Simulation summary

* Ga3InAs3Sb in Cm, monoclinic, (010)-oriented surface, thickness t = 6.3 Å: WC calculated direct gap Eg,dir 0.475 eV
* Sn2SiGe3 in Cm, monoclinic, (010)-oriented surface, 8.4-Å-thick slab passivated with hydrogen: PBE+D3(BJ) calculated direct gap Eg,dir 1.316 eV
* SnPbSSe in R3m, rhombohedral, (11-20)-oriented surface, thickness t = 10.7 Å: HSE06@PBE calculated direct gap Eg,dir 1.138 eV
* AlGaO3 in R3m, rhombohedral, (11-20)-oriented surface, thickness t = 7.7 Å: TPSS calculated direct gap Eg,dir 2.411 eV; vs experiment: AlGaO3 (alloy, R-3c): band gap = 6.45 eV (film, XPS energy-loss onset)
* HfSSe in P3m1, trigonal, sheet, 1L: PBE+D3(BJ) calculated direct gap Eg,dir 1.598 eV
* ZnSnSb2 in I-42d, (110) surface, 8.9 Å film: GGA-PBEsol (remark: doubtful: the gap is so narrow that the bands may be crossed or inverted) calculated direct gap Eg,dir 0.593 eV; vs experiment: bulk ZnSnSb2 (chalcopyrite, I-42d): band gap = 0.4 eV
* AlGa3P2As2 in Cm, monoclinic, (010)-oriented surface, thickness t = 5.9 Å: HSE06@PBE calculated direct gap Eg,dir 1.121 eV
* delafossite InCuO2 in R-3m, rhombohedral, (11-20)-oriented surface, thickness t = 5.0 Å: HSE06+D3(BJ) calculated direct gap Eg,dir 1.360 eV
* NaSbTe2 in R-3m: GGA-PBEsol calculated direct gap Eg,dir 1.030 eV; vs experiment: NaSbTe2 (alloy, Fm-3m): band gap = 0.47 eV
* Mg3ZnS4 in P-6m2, (11-20) surface, 4.2 Å film: GGA-PBEsol calculated direct gap Eg,dir 2.653 eV
* Sc2InAlN4 in C2/m, (010) surface, 6.4 Å film: GGA-PBE calculated direct gap Eg,dir 0.451 eV
* antifluorite PtK2Cl6 in Fm-3m, cubic, (111)-oriented surface, thickness t = 17.3 Å: HSE06@PBE calculated direct gap Eg,dir 3.281 eV